Ta2Co (I4/mcm) / r2SCAN+SOC / mean atomic volume 15.3 Å^3/atom [expt.: volume 15.49 Å³/atom (diffraction)]
SrAlPt2Ga4 (Amm2) / PET-OMat-S (machine-learned potential) / mean atomic volume 19.3 Å^3/atom
Ca4MgZnP2As2 (Cm) / PBEsol / mean atomic volume 23.0 Å^3/atom
Cu2ZnSiS4 (Pmn21), +1.5% biaxial strain in the (001) plane / PBEsol / mean atomic volume 17.9 Å^3/atom [expt.: unstrained Cu2ZnSiS4 (Pmn21): volume 18.26 Å³/atom (296 K, diffraction)]
BaIrPdO6 (P312), -0.8% (0001) biaxial strain / r2SCAN / mean atomic volume 15.1 Å^3/atom
RbCd4P2As (P4/mmm) / r2SCAN / mean atomic volume 26.2 Å^3/atom
YNiB2 (Amm2) / r2SCAN+rVV10 / mean atomic volume 13.5 Å^3/atom
GaAlN2 (P3m1), +1.2% (10-10) biaxial strain / SevenNet-l3i5+D3(BJ) (machine-learned potential) / mean atomic volume 11.1 Å^3/atom
HfZrN (Pmn21) / SOGGA / mean atomic volume 15.3 Å^3/atom
KMg4SbBi2 (P4/mmm) / LDA / mean atomic volume 29.6 Å^3/atom
A15 Nb3Au, +1% (110) biaxial strain / PBEsol / mean atomic volume 17.5 Å^3/atom [expt.: unstrained Nb3Au (Pm-3n): volume 17.73 Å³/atom (diffraction)]
CuAg3Si2Se6 (P1), pressurized to 1 GPa / LDA / mean atomic volume 22.1 Å^3/atom
TiO2 (Pna21) / PBEsol / mean atomic volume 24.1 Å^3/atom [expt.: TiO2 (P42/mnm): volume 10.40 Å³/atom (diffraction)]
Hf2ZrS4Se2 (P3m1) / SevenNet-l3i5+D3(BJ) (machine-learned potential) / mean atomic volume 22.7 Å^3/atom
AuSn2Sb (R-3m), +3% (0001) biaxial strain / PBEsol / mean atomic volume 25.4 Å^3/atom
SrCdBiF (P4/nmm) / PET-OMat-S (machine-learned potential) / mean atomic volume 25.6 Å^3/atom
Y2H2SeS3 (Pm) / HSE06+D3(BJ) / mean atomic volume 20.9 Å^3/atom
ZnSiN2 (P3m1) / MACE-MPA-0 (machine-learned potential) / mean atomic volume 10.9 Å^3/atom
Li2MgSnS4 (P2/m) / r2SCAN / mean atomic volume 18.0 Å^3/atom
LaTiNO2 (I212121) / MACE-MPA-0+D3(BJ) (machine-learned potential) / mean atomic volume 12.3 Å^3/atom
cubic antiperovskite Ca3SnO, -4.5% strain applied along the [111] axis / r2SCAN / mean atomic volume 21.7 Å^3/atom [expt.: unstrained Ca3SnO (Pm-3m): volume 22.59 Å³/atom (diffraction)]
CsBeBrCl2 (Cc) / PBEsol / mean atomic volume 31.2 Å^3/atom
Cu2VS4 (P-42m) / r2SCAN+D3(BJ) / mean atomic volume 20.2 Å^3/atom
LiZnAsO4 (I-4) / r2SCAN / mean atomic volume 12.8 Å^3/atom
TiNb5C3 (P31m) / PBEsol / mean atomic volume 13.6 Å^3/atom
MgNiAgIn (F-43m) / AM05 / mean atomic volume 16.2 Å^3/atom
Ba2Ga4Te5Se3 (Pm) / r2SCAN / mean atomic volume 33.6 Å^3/atom
galena (PbS), +3% strain applied along the [110] axis / rVV10 / mean atomic volume 27.7 Å^3/atom [expt.: unstrained PbS (Fm-3m): volume 25.98 Å³/atom (200 K, diffraction)]
monoclinic NiP2 (C2/c), +3% (010) biaxial strain / GAM / mean atomic volume 15.6 Å^3/atom [expt.: unstrained NiP2 (C2/c): volume 14.59 Å³/atom (diffraction)]
Si (C2/m), +1% strain applied along the [100] axis / r2SCAN / mean atomic volume 21.0 Å^3/atom [expt.: unstrained Si (Fd-3m): volume 20.02 Å³/atom (diffraction)]
KInC2O6 (R-3), -0.8% (0001) biaxial strain / HISS / mean atomic volume 13.1 Å^3/atom
PdCuZnAl (P4mm) / SCAN / mean atomic volume 13.2 Å^3/atom